Relaxed structures from a DFT study of interstitial Mo in WSe2 (P63/mmc)

They can include metastable forms and reference structures, such as a clean host or a free molecule. Learned potentials proposed many of the starting structures, and made any amorphous part.

A periodic cell (MoSe36W18, net moment 2 μB), relaxed in DD-RSH-CAM:
55
Lattice="9.9001 0 0 4.95 8.5737 0 0 0 13.1509" pbc="T T T"
Se 1.684 0.93 1.518
Se 8.218 0.93 1.52
Se 3.329 3.8 1.524
Se 6.572 3.791 1.524
Se 9.899 3.805 1.516
Se 8.252 6.698 1.522
Se 11.555 6.693 1.526
Se 4.949 0.948 1.569
Se 4.953 6.668 1.565
W 9.898 1.832 3.128
W 8.196 4.785 3.134
W 11.589 4.779 3.139
W 3.283 1.909 3.203
W 6.604 1.902 3.203
W 4.947 4.743 3.204
W 6.613 7.622 3.2
W 9.897 7.597 3.203
W 13.184 7.621 3.203
Se 9.895 3.794 4.659
Se 1.635 0.959 4.849
Se 8.271 0.963 4.849
Se 4.955 6.67 4.85
Se 4.949 0.95 4.851
Se 3.285 3.822 4.852
Se 6.621 3.818 4.851
Se 8.252 6.646 4.851
Se 11.553 6.644 4.852
Mo 9.879 3.831 7.022
Se 3.26 1.914 8.322
Se 6.578 1.915 8.319
Se 4.926 4.759 8.323
Se 6.571 7.626 8.313
Se 9.867 7.612 8.326
Se 13.168 7.633 8.323
Se 9.867 1.873 8.368
Se 8.168 4.796 8.359
Se 11.586 4.807 8.368
W 1.642 0.946 9.988
W 4.927 0.962 9.961
W 8.21 0.958 9.989
W 3.301 3.814 9.992
W 6.565 3.812 9.99
W 9.883 3.824 10.05
W 4.931 6.679 9.97
W 8.214 6.702 9.995
W 11.535 6.706 9.996
Se 3.284 1.901 11.634
Se 6.553 1.9 11.639
Se 9.875 1.891 11.643
Se 4.928 4.779 11.642
Se 8.208 4.78 11.646
Se 11.546 4.783 11.647
Se 6.556 7.622 11.643
Se 9.871 7.641 11.637
Se 13.19 7.627 11.641

A periodic cell (MoSe36W18, net moment 4 μB), relaxed in DD-RSH-CAM with forces of up to 0.23 eV/Å left:
55
Lattice="9.9001 0 0 4.95 8.5737 0 0 0 13.1509" pbc="T T T"
Se 1.681 0.929 1.51
Se 8.219 0.931 1.514
Se 3.328 3.8 1.518
Se 6.575 3.794 1.519
Se 9.901 3.807 1.514
Se 8.252 6.691 1.517
Se 11.555 6.693 1.52
Se 4.948 0.949 1.565
Se 4.952 6.666 1.558
W 9.901 1.83 3.125
W 8.199 4.784 3.138
W 11.596 4.783 3.135
W 3.281 1.906 3.197
W 6.604 1.904 3.199
W 4.948 4.745 3.198
W 6.612 7.621 3.193
W 9.897 7.597 3.199
W 13.187 7.621 3.197
Se 9.91 3.792 4.635
Se 1.635 0.955 4.844
Se 4.947 0.95 4.847
Se 8.269 0.961 4.843
Se 3.288 3.82 4.847
Se 6.615 3.818 4.849
Se 11.555 6.649 4.846
Se 4.954 6.67 4.846
Se 8.25 6.65 4.848
Mo 9.84 3.833 7.043
Se 9.872 1.728 8.335
Se 3.28 1.91 8.333
Se 6.562 1.91 8.345
Se 4.926 4.762 8.34
Se 8.042 4.879 8.324
Se 11.679 4.867 8.334
Se 6.573 7.626 8.338
Se 9.877 7.641 8.331
Se 13.176 7.626 8.348
W 9.882 3.772 9.918
W 1.654 0.949 10.009
W 4.922 0.958 9.995
W 8.202 0.95 10.014
W 3.312 3.803 10.012
W 6.546 3.808 10.016
W 4.935 6.669 9.996
W 8.235 6.739 10.015
W 11.522 6.737 10.021
Se 9.879 1.921 11.623
Se 8.269 4.76 11.599
Se 11.485 4.757 11.601
Se 3.284 1.91 11.664
Se 6.555 1.905 11.664
Se 4.924 4.773 11.673
Se 6.571 7.628 11.665
Se 9.879 7.649 11.673
Se 13.187 7.625 11.664

A periodic cell (MoSe36W18, charge +1, net moment 1 μB), relaxed in DD-RSH-CAM:
{"group": "P-1", "cell": {"a": 9.9, "b": 9.9, "c": 13.151, "alpha": 90.0, "beta": 90.0, "gamma": 120.0}, "sites": [["Mo", "1h", 0.5, 0.5, 0.5], ["Se", "2i", 0.0523, 0.2755, 0.1178], ["Se", "2i", 0.0554, 0.6099, 0.3722], ["Se", "2i", 0.0556, 0.944, 0.3717], ["Se", "2i", 0.0559, 0.9433, 0.1199], ["Se", "2i", 0.0561, 0.6113, 0.12], ["Se", "2i", 0.0569, 0.2778, 0.3705], ["Se", "2i", 0.2748, 0.388, 0.8823], ["Se", "2i", 0.2764, 0.0534, 0.8819], ["Se", "2i", 0.2764, 0.7243, 0.882], ["Se", "2i", 0.2783, 0.7221, 0.6293], ["Se", "2i", 0.2784, 0.0578, 0.6295], ["Se", "2i", 0.2804, 0.3911, 0.6328], ["Se", "2i", 0.3876, 0.2744, 0.1178], ["Se", "2i", 0.3877, 0.6123, 0.1176], ["Se", "2i", 0.3883, 0.9435, 0.12], ["Se", "2i", 0.3893, 0.9441, 0.3719], ["Se", "2i", 0.3902, 0.6083, 0.3668], ["Se", "2i", 0.3906, 0.2812, 0.3666], ["W", "2i", 0.0535, 0.2769, 0.754], ["W", "2i", 0.0552, 0.9441, 0.7547], ["W", "2i", 0.0555, 0.6114, 0.7547], ["W", "2i", 0.2747, 0.3878, 0.2406], ["W", "2i", 0.2772, 0.7233, 0.2462], ["W", "2i", 0.2774, 0.0542, 0.2459], ["W", "2i", 0.3866, 0.612, 0.7589], ["W", "2i", 0.3872, 0.2748, 0.7589], ["W", "2i", 0.3883, 0.9439, 0.7546]]}

A periodic cell (MoSe36W18, charge +1, net moment 3 μB), relaxed in DD-RSH-CAM:
{"group": "P-1", "cell": {"a": 9.9, "b": 9.9, "c": 13.151, "alpha": 90.0, "beta": 90.0, "gamma": 120.0}, "sites": [["Mo", "1h", 0.5, 0.5, 0.5], ["Se", "2i", 0.0512, 0.2753, 0.1167], ["Se", "2i", 0.0556, 0.2772, 0.3696], ["Se", "2i", 0.0557, 0.6109, 0.3705], ["Se", "2i", 0.0563, 0.944, 0.3695], ["Se", "2i", 0.0563, 0.9446, 0.1176], ["Se", "2i", 0.0569, 0.6109, 0.1181], ["Se", "2i", 0.2732, 0.3886, 0.6324], ["Se", "2i", 0.276, 0.3883, 0.8824], ["Se", "2i", 0.2776, 0.0561, 0.6297], ["Se", "2i", 0.2776, 0.7234, 0.8815], ["Se", "2i", 0.2777, 0.0551, 0.8814], ["Se", "2i", 0.2782, 0.722, 0.6296], ["Se", "2i", 0.3869, 0.2773, 0.3665], ["Se", "2i", 0.3873, 0.6053, 0.3662], ["Se", "2i", 0.3887, 0.2758, 0.1168], ["Se", "2i", 0.3889, 0.6125, 0.1181], ["Se", "2i", 0.389, 0.9446, 0.371], ["Se", "2i", 0.3892, 0.9437, 0.1185], ["W", "2i", 0.052, 0.276, 0.7574], ["W", "2i", 0.0552, 0.944, 0.7559], ["W", "2i", 0.0555, 0.6108, 0.7556], ["W", "2i", 0.2735, 0.3862, 0.2396], ["W", "2i", 0.2776, 0.7242, 0.2449], ["W", "2i", 0.2779, 0.0542, 0.2435], ["W", "2i", 0.3869, 0.2764, 0.7568], ["W", "2i", 0.3877, 0.6111, 0.7575], ["W", "2i", 0.389, 0.9441, 0.755]]}
